First-principles data

We ran r²SCAN on K3Mn10Ge2As5 (P4mm) and found that its density is 4.60 g/cm³, its energy above competing phases is 33 meV/atom, its cohesive energy is 3.30 eV/atom and its states at Fermi level is 0.27 per eV per atom.
When Cu3ScGeSe4 (P-43m) is calculated with r²SCAN, the formation energy is -0.49 eV per atom.
When K2CS3 (C2/m) is calculated with r²SCAN, the density is 1.92 g/cm³, the energy above competing phases is 119 meV/atom and the cohesive energy is 3.71 eV/atom.
We ran r2SCAN linear response, Monte Carlo on LiCoF4 (P21/c) and found that its Néel temperature by linear response is 142 K. As measured, it has a Néel temperature of 150 K (by neutron diffraction, on a powder).
When Ba2LaRuO6 (R-3) is calculated with HSE, the largest atomic moment is 1.68 μB, the magnetisation is 0.00 T and the lead of parallel spins over the best other order is -22 meV per magnetic atom. Measurements on Ba2LaRuO6 (P-1) find an ordered moment of 1.96 μB (powder, for Ru, neutron diffraction).
We ran r²SCAN on CuCd2Mn3O8 (P-1) and found that its formation energy is -1.66 eV per atom.
We ran r²SCAN on ErMnC2 (Amm2) and found that its volume is 12.3 Å³ per atom.
When NaLi2AlH6 (P-3) is calculated with GGA-PBEsol, the calculated band gap is 3.26 eV.
When Li2WO4 (I-42d) is calculated with GGA-PBE, the density is 4.75 g/cm³, the energy above competing phases is -45 meV/atom and the cohesive energy is 5.72 eV/atom.
When PH3 (R3m) is calculated with r2SCAN+D4, the calculated least direct gap is 4.63 eV.
When BaH(NH2) (P21/m) is calculated with r²SCAN, the formation energy is -0.63 eV per atom.
We ran HSE on InBr2 (I41/a) and found that its calculated least direct gap is 3.04 eV.
We ran r2SCAN+rVV10 on Mn2NiAl (I-4m2) and found that its density is 6.50 g/cm³, its cohesive energy is 4.21 eV/atom and its states at Fermi level is 0.31 per eV per atom.
When Ca6LaCu3 (P63mc) is calculated with GGA-PBE, the net magnetic moment is 0.00 μB per atom.
We ran r²SCAN on Y2Cu3O6 (C2/m) and found that its density is 5.70 g/cm³ and its cohesive energy is 5.42 eV/atom.
We ran r²SCAN on VN (P63/mmc) (no spin) and found that its formation energy is -1.22 eV per atom. Measurements on VN (face centred cubic, Fm-3m) find a formation enthalpy of -218 kJ/mol.
When HfCrGe (I4/mmm) is calculated with r²SCAN, the volume is 16.8 Å³ per atom.
We ran HSE on Ca3WO6 (P21/c) and found that its formation energy is -2.85 eV per atom. In experiments on Ca3WO6 (P21/c), the formation enthalpy is -2930.5 kJ/mol, or -3.0372 eV/atom (298 K).
When PuIn3 (Pm-3m) is calculated with r²SCAN, the density is 9.67 g/cm³, the cohesive energy is 3.04 eV/atom and the states at Fermi level is 0.69 per eV per atom. In the lab, it shows a density of 9.9 g/cm³ (partially ordered AuCu3 type, X-ray).
We ran r²SCAN on cubic LaH3 and found that its density is 5.45 g/cm³, its energy above competing phases is -29 meV/atom and its cohesive energy is 3.41 eV/atom. As measured, it has a density of 5.26 g/cm³.
We ran HSE on Li3CuSiSe4 (P-43m) and found that its calculated least direct gap is 0.54 eV, its density is 3.97 g/cm³ and its energy above competing phases is 223 meV/atom.
When La2NiMoO6 (P21/c) is calculated with r²SCAN, the volume is 12.6 Å³ per atom.
When LiNiO2 (P21/c) is calculated with HSE, the calculated least direct gap is 2.65 eV and the density is 4.88 g/cm³. Experimentally, LiNiO2 (R-3m) has a band gap of 0.4 eV (powder). Experimentally, LiNiO2 (layered, R-3m) has a density of 4.7 g/cm³.
When SrIrSi3 (I4mm) is calculated with GGA-PBE, the density is 6.55 g/cm³, the energy above competing phases is -49 meV/atom, the cohesive energy is 5.13 eV/atom and the states at Fermi level is 0.36 per eV per atom.
When Mn2Ge3O8 (P63mc) is calculated with r2SCAN+U+rVV10, the net magnetic moment is 0.00 μB per atom.
When La2Ni15Rh2 (R-3m) is calculated with r²SCAN, the density is 9.08 g/cm³, the energy above competing phases is 46 meV/atom, the cohesive energy is 4.80 eV/atom and the states at Fermi level is 0.96 per eV per atom.
We ran r²SCAN on Zr2BeP2 (P63/mmc) and found that its density is 5.40 g/cm³, its cohesive energy is 5.54 eV/atom and its states at Fermi level is 0.238 per eV per atom.
We ran r²SCAN on RhPdPtSi (C2/m) (spin polarization neglected) and found that its volume is 14.2 Å³ per atom.
When BaB2S2O10 (P3221) is calculated with an optimally tuned hybrid with spin-orbit coupling, the calculated band gap is 10.08 eV.
We ran r²SCAN on TiSi5O12 (I222) and found that its calculated band gap is 4.86 eV.
When BaZnCrO4 (P63) is calculated with GGA-PBE, the net magnetic moment is 0.29 μB per atom.
When ordered Zr0.5Ti0.5NiSi (Pmn21) is calculated with r²SCAN, the volume is 13.9 Å³ per atom.